formula; space group; case; method; remark; result; measured
cubic Be2CoMn; Fm-3m, cubic; -; LDA; -; "electronic density of states near the Fermi level (within about 0.4 eV) 0.484 states/eV per atom; spin polarisation near the Fermi level -28.86 %; maximum spin magnetic moment on a single atom 2.346 μ_B"; -
MnO3Ti-II; -; neutral Mn vacancy, cell size N_atoms = 40; PBE; -; "mean outward relaxation of the nearest neighbours around the defect 0.149 angstrom; maximum host-atom displacement 0.238 angstrom"; -
orthorhombic O5Ta2; Pmmn, orthorhombic; -; PBE; -; average volume per atom 14.2 Å^3/atom; O5Ta2 (Pmmm): volume = 12.73 Å³/atom (diffraction)
2H-GaSb; -; (10-10) face, 7.5 Å thick film; WC; -; ionization energy 4.60 eV; GaSb (F-43m): ionisation energy = 4.8 eV (photoemission threshold)
trigonal HgMnSeTe; P3m1, trigonal; (11-20) face, 8.8 Å thick film; HSE06; "not the ground state; doubtful: this k-mesh is coarse for a metal"; ionization energy 5.53 eV; -
rhombohedral C4Fe3Os; R3, rhombohedral; -; vdW-DF-cx; -; calculated band gap 0.18 eV; -
HfN; P63/mmc; (10-10) surface, 5.4 Å film; LDA; -; electronic density of states near the Fermi level (within about 0.2 eV) 0.308 states/eV per atom; -
orthorhombic Al2As2GaN; Imm2, orthorhombic; (100) face, 7.6 Å thick film; PBE; -; ionization energy 5.20 eV; -
MoTe2; -; ultrathin sheet; PBEsol; -; ionization energy 4.93 eV; -
triclinic Ge2Si; P-1, triclinic; B at the Ge position (site 3 of 4), 1-in-16 replacement; optB88-vdW; -; "calculated width of the largest electronic gap close to EF 0.347 eV; calculated HOMO-LUMO energy gap ΔEHL 0.000 eV"; -
orthorhombic CrMoO12W2; Pmm2, orthorhombic; -; MACE-MPA-0 (machine-learned potential); -; average volume per atom 14.2 Å^3/atom; -
trigonal C2SiTi; P3m1, trigonal; (11-20) face, 4.9 Å thick film; PBEsol; -; E_vac − E_CBM 3.87 eV; -